With SevenNet-0 (machine-learned potential), we obtain for TaSi [Pnma] (-0.5% uniaxial deformation along [001]) (remark: without LO-TO splitting) a highest-frequency Γ mode without LO–TO splitting of 386 1/cm. Calculations on Sr3OTe2 [P-3m1] with r²SCAN yield a formation enthalpy of -2.11 eV per atom. Calculations on ilmenite TiMgO3 with PBEsol+U yield a theoretical minimum vertical band gap of 4.111 eV. Measurements on it find a band gap of 3.7 eV (298 K). With HSE06+D3(BJ), we obtain for TiHf2Se6 [R-3] a lowest ω_opt(Γ) (< 0 if imaginary) of 60.21 1/cm. Calculations on TiCu2Al [P4/mmm] with RPA@r2SCAN yield a formation enthalpy of -0.17 eV per atom. With LDA, we obtain for AlPtZr [P63/mmc] (remark: doubtful: it includes the strain energy of another functional's geometry) a formation enthalpy of -0.97 eV per atom. With MACE-MPA-0+D3(BJ) (machine-learned potential), we obtain for ZnSrBaSeO6 [F-43m] a formation enthalpy of -2.01 eV per atom. Calculations on ZnO2 [Pa-3] (-4.5% biaxial strain in the (001) plane) with r²SCAN yield a volumetric mass density of 5.855 g/cm3, a nearest-neighbor distance averaged over all atoms of 1.651 Å, a shortest Zn nearest-neighbour distance of 2.009 Å, a longest Zn bond length in the first coordination shell of 2.170 Å and an ε_⊥ (normal to the (001) plane) of 4.703 %. Experimentally, unstrained ZnO2 (Pa-3) has a density of 5.5 g/cm³. With r²SCAN, we obtain for TiZrSi2O8 [I-4m2] a volume per atom of 10.4 Å3/atom. With SG4, we obtain for LaScC [Pmmn] a volume per atom of 22.3 Å3/atom. Calculations on beta-cristobalite SiO2 [I-42d] (-1% uniaxial deformation along [110]) with PBEsol yield a volume per atom of 15.2 Å3/atom. As measured, unstrained SiO2 (P3221) has a volume of 12.58 Å³/atom (298 K, diffraction). Calculations on Sr3BaNa4As4 [P-43m] with PBEsol (remark: doubtful) yield a hole effective mass (harmonic mean over directions) of 1.483 m_e.